Computed values

alpha-NaVO3 (C2/c), (001) surface, 11.2 Å film
functional: DFT-LDA
calculated minimum vertical band gap: 2.836 eV
measured: bulk NaVO3 (C2/c): band gap 3.1 eV (powder, 295 K, diffuse reflectance)

zinc blende FeN(110) (F-43m), slab thickness = 5.9 Å
functional: GGA-PBEsol
remark: doubtful: the gap is so narrow that the bands may be crossed or inverted
calculated minimum vertical band gap: 0.136 eV

tetragonal rutile SnO2(100), slab thickness = 11.9 Å
functional: DFT-LDA
calculated minimum vertical band gap: 1.252 eV
measured: SnO2 (P42/mnm): band gap 3.5 eV (n-type electrode)

NaNbO3, (10-11) film, about 9 Å thick, with Se for the outermost O
functional: GGA-PBE
calculated minimum vertical band gap: 2.529 eV

HfSnO4, (010)-oriented film, thickness ≈ 7 Å, indexed as {100} in the underlying tetragonal cell, Se substituted for the outermost O
functional: HSE06@PBE
calculated minimum vertical band gap: 1.758 eV

2H-SnS2
functional: revPBE+D3(BJ)
calculated minimum vertical band gap: 1.195 eV
measured: smallest direct gap 2.88 eV (CdI2 type, single crystal, forbidden direct transitions, optical absorption)

monoclinic Ga2O3(100), slab thickness = 12.1 Å
functional: HSE06@PBE
calculated minimum vertical band gap: 3.649 eV
measured: bulk Ga2O3 (β, C2/m): smallest direct gap 4.9 eV (ARPES)

PbSnTe2 (R-3m)
functional: HSE06@PBE
calculated minimum vertical band gap: 0.455 eV

InGaSe2 (Cm), two-dimensional crystal, 1L
functional: PBE+D3(BJ)
calculated minimum vertical band gap: 1.789 eV

Ge2BiSbTe5 (Cm)
functional: HSE06@PBE
calculated minimum vertical band gap: 0.368 eV

SnSi2C3 (Imm2), (100) surface, 9.7 Å film
functional: HSE06@PBE
calculated minimum vertical band gap: 1.369 eV

MgZnO2(11-20) (R3m), slab thickness = 9.7 Å
functional: HSE06@PBE
calculated minimum vertical band gap: 3.730 eV
measured: MgZnO2 (alloy, P63mc): band gap 4.5 eV (film)